First-principles data

## tetragonal FeAcSrO4 (I4mm, No. 107)
GGA-PBEsol results
density of electronic states g(E) within roughly 0.4 eV on either side of the Fermi level: 0.336 states/eV per atom
near-EF spin polarization: -44.49 %
maximum atom-resolved spin moment: 2.855 μB

## tetragonal Co2WTi3 (P4/mmm, No. 123)
r²SCAN results
volume: 14 A^3/atom

## monoclinic V7NbB8 (C2, No. 5)
GGA-PBEsol results
density of electronic states g(E) within roughly 0.4 eV on either side of the Fermi level: 0.354 states/eV per atom
mixing energy relative to VB and NbB in the I41/amd structure: 30.48 meV per atom

## tetragonal rubidium (I4/mmm, No. 139)
r²SCAN results
volume: 95 A^3/atom
experimental value: Rb (Im-3m): volume 87.10 Å³/atom (5 K, diffraction)

## Zr5Ni2 (C2/c), (100) surface, 7.6 Å film
r²SCAN results
density of electronic states g(E) within roughly 0.2 eV on either side of the Fermi level: 0.802 states/eV per atom

## monoclinic AgTeI (C2/m, No. 12), (010) surface plane, 4.2-Å-thick slab
HISS+SOC results
electron affinity: 5.0 eV

## Mg3Ir2Cu (Cmmm)
r²SCAN results
formation energy: -0.3 eV per atom

## monoclinic Ag4AuPd (C2/m, No. 12)
PET-OMat-S (machine-learned potential) results
formation energy: -0.1 eV per atom

## CaLa2Zn3 (P4/mmm), neutral Ca vacancy, 24-atom cell
HISS results
density of electronic states g(E) within roughly 0.4 eV on either side of the Fermi level: 0.627 states/eV per atom

## Hf4RuRh3 (I4/mmm), Nb substituting for Hf, 1 in 16
r²SCAN results
cell length a: 4.513 angstrom
c: 13.39 angstrom
mean dopant–neighbour distance over the 14 closest atoms: 2.995 angstrom
relative change in volume per atom: -0.391 %

## hexagonal Nb5Si4 (P63/mcm, No. 193), Pb_Si center (8-fold site), 1 of 16 replaced
HSE results
density of electronic states g(E) within roughly 0.4 eV on either side of the Fermi level: 0.455 states/eV per atom

## Nb2WSi6 (C222)
r²SCAN results
density of electronic states g(E) within roughly 0.4 eV on either side of the Fermi level: 0.282 states/eV per atom